DFT results

Calculations on ScInN2 (space group P3m1) with GGA-PBE yield an energy of formation of -0.77 eV per atom.
Calculations on Co3PdTe4 (space group P2/m) with MACE-MPA-0 (machine-learned potential) yield a volume of 19.0 Å³ per atom.
As measured, Zn2SrSb2 (P-3m1) at ambient pressure has a = 4.503, c = 7.721 Å (polycrystal). With GGA-PBEsol, we obtain for Zn$_{2}$SrSb$_{2}$ (space group P$\bar{3}$m1) (at 2 GPa) a lattice constant a of 4.421 Å, a lattice constant c of 7.486 Å, a density of 6.054 g/cm³, a mean distance to the nearest neighbour of 2.773 Å, a shortest distance from Zn to its first shell of neighbours of 2.654 Å and a longest distance from Zn to its first shell of neighbours of 2.738 Å.
Calculations on AlGaP$_{2}$ (space group P$\bar{4}$m2) (-0.8% equibiaxial strain in (100)) with RPBE+D3 (remark: doubtful) yield a mean electron mass of 0.30 electron masses.
Calculations on LaSi2TaO8 (space group I-4m2) with r²SCAN yield a bulk modulus of 198 GPa.
Calculations on AuCo$_{2}$ (space group P6$_{3}$/mmc) (at 6 GPa) with GGA-PBEsol yield a net moment of 1.16 μB per atom.
Calculations on Ti6GaAl5 (space group C2/m) with DFT-LDA yield a density of states within about 0.4 eV of the Fermi level of 0.851 states/eV per atom.
With Tersoff (force field), we obtain for SiGe (space group R-3m) (+2% uniaxial strain along [11-20]) a lowest optical phonon at the zone centre (negative if imaginary) of 139.6 cm⁻¹.
With r²SCAN, we obtain for barium monoferrite (Fe$_{2}$BaS$_{4}$) (+0.8% equibiaxial strain in (001)) (remark: doubtful) a mean electron mass of 3.06 electron masses.
With MACE-MPA-0 (machine-learned potential), we obtain for Sr3SiSe (space group P3m1) an elastic constant C11 of 42.25 GPa, an elastic constant C12 of 30.50 GPa, an elastic constant C13 of 6.33 GPa, an elastic constant C33 of 24.97 GPa and an elastic constant C44 of -23.43 GPa.
With r²SCAN, we obtain for ZrHfGeSiO$_{8}$ (space group I$\bar{4}$) a calculated band gap of 4.61 eV.
With PET-OMat-S (machine-learned potential), we obtain for Al$_{2}$YTiO$_{6}$ (space group P$\bar{3}$m1) a volume of 11.0 Å³ per atom.
Calculations on Sn$_{2}$Co$_{2}$NbSc (space group R3m) with PET-OMat-S (machine-learned potential) yield an elastic constant C44 of 54.31 GPa, a Poisson's ratio (Hill average) of 0.342, a longitudinal speed of sound in a polycrystal of 4.770 km/s, a transverse speed of sound in a polycrystal of 2.335 km/s and an elastic Debye temperature of 294.6 K.
Calculations on ordered Ba0.5Ca0.5O (space group P-6m2, hexagonal) with GGA-PBEsol yield a volume of 16.9 Å³ per atom.
With GGA-PBEsol, we obtain for OsZnSrO$_{4}$ (space group I4mm) (at 6 GPa) a density of states within about 0.2 eV of the Fermi level of 0.419 states/eV per atom.
With r²SCAN, we obtain for zirconium disulfide (ZrS$_{2}$) (space group I4$_{1}$/amd) a calculated smallest direct gap of 1.167 eV.
With LDA (VWN), we obtain for Pb$_{3}$Sc$_{5}$ (space group P6$_{3}$/mcm) a density of states within about 0.4 eV of the Fermi level of 0.805 states/eV per atom.
With revPBE, we obtain for K$_{10}$N$_{3}$I (space group P$\bar{6}$m2) (+2.4% [0001] uniaxial strain) a volume of 40.3 Å³ per atom.
Calculations on TaW (space group Cmmm) (+1.2% biaxial strain in the (001) plane) with GGA-PBEsol yield a calculated band gap of 0.00 eV.
When GeS (Pnma) is measured, the formation enthalpy is -69 kJ/mol (298 K). With r²SCAN, we obtain for GeS (space group P63/mmc) (remark: doubtful: it includes the strain energy of another functional's geometry) an energy of formation of -0.04 eV per atom.
Experimentally, unstrained MnF2 (rutile, P42/mnm) has a highest zone-centre phonon of 476 cm⁻¹ (single crystal, 298 K, B2g, highest Raman-active mode; infrared modes not listed, Raman scattering). With GGA-PBEsol, we obtain for rutile MnF2 (space group P42/mnm) (+3.6% biaxial strain in the (001) plane, other dimensions held) (remark: not the ground state; without LO-TO splitting) a top optical phonon of 408 cm⁻¹.
Calculations on TiSi2GeO8 (space group P-1) (at 12 GPa) with PET-OMAD-S (machine-learned potential) yield a volume of 8.4 Å³ per atom.
Calculations on GaNaP$_{2}$S$_{7}$ (space group C2) with GGA-PBE yield a hole mass (harmonic mean over directions) of 2.431 m_e.
Calculations on FeSb (space group P63/mmc) (spins ferromagnetic) with DFT-LDA yield a density of states within about 0.4 eV of the Fermi level of 1.021 states/eV per atom, a spin polarisation near the Fermi level of -40.44 % and a largest spin moment on one atom of 1.367 μB.
With PBEsol+D3(BJ), we obtain for SnGaCu$_{6}$ (space group Pmm2) (remark: doubtful: it includes the strain energy of another functional's geometry) an energy of formation of -0.09 eV per atom.
Calculations on zirconium nitride (ZrN) (space group P6$_{3}$/mmc) (-1.5% equibiaxial strain in (11$\bar{2}$0)) with DFT-LDA (remark: without LO-TO splitting) yield a top optical phonon of 691 cm⁻¹.
Calculations on strontium hexaboride (SrB$_{6}$) (space group Pm$\bar{3}$m) (cell parameters taken from LaB$_{6}$) with GGA-PBEsol yield a mean distance to the nearest neighbour of 1.865 Å and a mean distance from the Sr site to its 24 nearest neighbours of 3.038 Å.
With revTPSS, we obtain for cubic lead hafnate (space group Pm$\bar{3}$m) a hole mass (harmonic mean over directions) of 0.451 m_e.
With AM05, we obtain for GaHgHf (space group P$\bar{6}$m2) a density of states within about 0.4 eV of the Fermi level of 0.429 states/eV per atom.
As measured, unstrained CsMgCl3 (P63/mmc) has a band gap of 8.5 eV. Calculations on hexagonal cesium magnesium chloride (+1% biaxial strain parallel to (0001), zero out-of-plane strain) with PBE0@PBE yield a calculated smallest direct gap of 7.142 eV.
With GGA-PBE, we obtain for AlGaNAs (space group P$\bar{6}$m2) an energy of formation of 0.19 eV per atom.
Calculations on alpha-titanium aluminum carbide 312 (+3% strain along the [0001] axis, no transverse cell relaxation) with PET-MAD-S 1.6 (machine-learned potential) yield an energy relative to the unstrained cell of 10.52 meV/atom and a uniaxial stress, positive in tension of 8.507 GPa.